Calculated properties

1. MnPdF6 (#148): HSE06 computed energy band gap 3.3 eV
2. AgCuZnSiTe4 (I-4): GW (G0W0@r2SCAN) computed energy band gap 1.1 eV
3. CeMnInCl6 (#163): HSE06 computed energy band gap 4.0 eV
4. high-temperature Ru2Ge3, r²SCAN-relaxed geometry: G0W0@r2SCAN, plus r2SCAN's shift by spin-orbit coupling computed energy band gap 0.6 eV [expt.: band gap = 0.34 eV (tetragonal (high-temperature), high-temperature phase, from resistivity, resistivity vs temperature)]
5. Eu2MoO4(AsO4) (#82): HSE06 computed energy band gap 0.2 eV
6. Na2CuP (Cmcm): GW (G0W0@r2SCAN) computed energy band gap 1.5 eV
7. TlCu2TaS4 (Ama2): GW (G0W0@r2SCAN) computed energy band gap 3.0 eV
8. Ra2SrRuO6 (Fm-3m): HSE06 computed energy band gap 1.1 eV
9. Ba3Sr2Ti5O15 (#12), r²SCAN-relaxed geometry: G0W0@r2SCAN computed energy band gap 3.3 eV [expt.: Ba0.6Sr0.4TiO3 (alloy, Pm-3m): optical gap = 3.1 eV (ceramic, UV-vis absorption)]
10. La6CuAg (#139): r²SCAN computed energy band gap 0.0 eV
11. CuSi2P3 (#9): GW (G0W0@r2SCAN) computed energy band gap 1.1 eV
12. Rb3Fe2H9 (#194): HSE06 computed energy band gap 3.0 eV
13. Ba3BiHf2O9 (P-3m1): HSE06 computed energy band gap 1.3 eV
14. Cu2InAlSeS3 (#1): GW (G0W0@r2SCAN) computed energy band gap 1.9 eV
15. LuTa6Cl18 (R-3): HSE06 computed energy band gap 0.7 eV
16. Na3HgF6 (R3): HSE06 computed energy band gap 0.8 eV
17. HfTiO4 (#119): GW (G0W0@r2SCAN) computed energy band gap 3.8 eV [expt.: HfTiO4 (orthorhombic, Pbcn): optical gap = 3.42 eV (nanostructure, nanocrystalline sputtered film, allowed indirect transition, optical transmission)]
18. CaLu2O4 (#227): GW (G0W0@r2SCAN) computed energy band gap 6.2 eV
19. LaCuZnP2 (#156): GW (G0W0@HSE06) computed energy band gap 0.6 eV
20. Ca5BiP2 (I4/mcm): HSE06 computed energy band gap 0.7 eV
21. Ag2CdSnSe3S (Cm): GW (G0W0@HSE06) computed energy band gap 1.3 eV
22. RhSb3 (Im-3), on the HSE06 structure: G0W0@HSE06 computed energy band gap 0.1 eV
23. RuSi2 (Cmce): GW (G0W0@r2SCAN) computed energy band gap 0.9 eV
24. La4Ti3O12 (#148): GW (G0W0@r2SCAN) computed energy band gap 4.7 eV [expt.: band gap = 3.9 eV (powder, diffuse reflectance)]